DFT-PBEsol gives CdHg<sub>2</sub>Zn<sub>2</sub>S<sub>5</sub> (R3m, rhombohedral) (at 2 GPa) a theoretical band gap of 0.31 eV.
When unstrained Cu2ZnSiS4 (orthorhombic, wurtzite-derived, Pmn21) is measured, the band gap is 3.04 eV. DFT-HSE06 gives Cu2ZnSiS4 (Pmn21) (+1.5% uniaxial strain along [010]) a theoretical band gap of 2.75 eV.
PBEsol+DMFT predicts that Ni<sub>3</sub>Pt<sub>4</sub>Cu (P4/mmm, tetragonal) (+1% uniaxial strain along [001]) has a theoretical band gap of 0.00 eV.
DFT-PBEsol predicts that AmBr<sub>2</sub> (americium dibromide) (P2<sub>1</sub>/c, monoclinic) (remark: doubtful) has a theoretical band gap of 0.51 eV.
DFT-r2SCAN predicts that Ca<sub>3</sub>AsBrCl<sub>2</sub> (P4/mmm, tetragonal) has a theoretical band gap of 2.06 eV.
mBEEF predicts that Au2CuGa4 (C2/m) (at 1 GPa) has a theoretical band gap of 0.00 eV.
optB88-vdW gives ZnInGeAs<sub>3</sub> (Cm, monoclinic) (+1.5% biaxial strain in the (001) plane) a theoretical band gap of 0.00 eV.
DFT-PBEsol predicts that LaCoPb<sub>2</sub> (Cmcm, orthorhombic) has a theoretical band gap of 0.00 eV.
PBEsol+DMFT gives RhSn (Pnma) (-2.4% biaxial strain in the (100) plane) a theoretical band gap of 0.00 eV.
vdW-DF3-opt1 predicts that C5H5N3O (P-1) (at 8 GPa) has a theoretical band gap of 1.52 eV.
DFT-HSE06 predicts that Rb<sub>3</sub>ScF<sub>6</sub> (rubidium hexafluoroscandate) (Fm-3m, cubic) has a theoretical band gap of 8.19 eV.
DFT-PBEsol predicts that Ni2In (Fd-3m) has a theoretical band gap of 0.00 eV.
MS-PBEl gives Nb<sub>4</sub>B<sub>2</sub>TiSe (P-6m2, hexagonal) a theoretical band gap of 0.00 eV.
DFT-r2SCAN gives FeRh4AuGa2 (P4/mmm) (+3% biaxial strain in the (001) plane, other dimensions held) a theoretical band gap of 0.00 eV.
DFT-HSE06 predicts that Co<sub>6</sub>In<sub>5</sub>Al (Cmmm, orthorhombic) has a theoretical band gap of 0.00 eV.
DFT-r2SCAN gives InGa<sub>5</sub>Al<sub>2</sub>P<sub>2</sub>As<sub>6</sub> (Fmm2, orthorhombic) (-4.5% biaxial strain in the (001) plane, other dimensions held) a theoretical band gap of 1.25 eV.
DFT-HSE06 predicts that TaNbO<sub>5</sub> (Cm, monoclinic) (+3% shear strain between [001] and [010]) has a theoretical band gap of 4.38 eV.
DFT-r2SCAN gives Ba<sub>4</sub>Mg<sub>4</sub>AsP<sub>3</sub>O<sub>2</sub> (Amm2, orthorhombic) (-4.5% biaxial strain in the (010) plane) a theoretical band gap of 0.27 eV.
BEEF-vdW gives V<sub>4</sub>Cr (R-3m, rhombohedral) a theoretical band gap of 0.00 eV.
In the lab, Y3Ir (Pnma) at ambient pressure shows a band gap of 0 eV (metallic, no gap). DFT-r2SCAN predicts that Y<sub>3</sub>Ir (Cmcm, orthorhombic) (at 8 GPa) has a theoretical band gap of 0.00 eV.
In the lab, WS2 (P-6m2) shows an optical gap of 2.0 eV (film, 1 layer, photoluminescence). HSE06+D3 gives WS<sub>2</sub> (tungsten disulfide) (P-6m2, hexagonal) a theoretical band gap of 2.01 eV.
DFT-PBEsol gives Li<sub>2</sub>CdSiS<sub>2</sub>Se<sub>2</sub> (C2, monoclinic) a theoretical band gap of 2.12 eV.
DFT-r2SCAN predicts that CuMnO2 (P-1) (+0.5% uniaxial strain along [100]) has a theoretical band gap of 0.84 eV.
DFT-PBEsol gives CaMgGa<sub>2</sub>Al (I-4m2, tetragonal) a theoretical band gap of 0.00 eV.
HSE06+D3(BJ) gives C8H8N2O2 (C2/c) (at 3 GPa) a theoretical band gap of 3.37 eV.
Measurements on unstrained UCoGa5 (P4/mmm) find a band gap of 0 eV (a metal, no gap). DFT-HSE06 gives UCoGa<sub>5</sub> (P4/mmm, tetragonal) (+1.5% biaxial strain in the (001) plane, other dimensions held) a theoretical band gap of 0.00 eV.
DFT-r2SCAN gives Hf<sub>2</sub>Ga<sub>3</sub> (Cmcm, orthorhombic) (+1.5% uniaxial strain along [010]) a theoretical band gap of 0.00 eV.
GW (G0W0@HSE06) predicts that SiS (silicon monosulfide) (Imma, orthorhombic) has a theoretical band gap of 1.56 eV.
rVV10 predicts that C16H8N2 (P-1) has a theoretical band gap of 1.36 eV.
DFT-PBEsol gives Pt<sub>3</sub>Ni<sub>4</sub>Cu (I4/mmm, tetragonal) a theoretical band gap of 0.00 eV.
In experiments on Sc2S3 (Fddd), the band gap is 2.78 eV. HSE06+D3 gives Sc<sub>2</sub>S<sub>3</sub> (scandium(III) sulfide) (R-3m, rhombohedral) a theoretical band gap of 2.68 eV.
DFT-HSE06 predicts that ordered Ge<sub>1.5</sub>Si<sub>1.5</sub>C<sub>2</sub> (R3m, rhombohedral) has a theoretical band gap of 0.00 eV.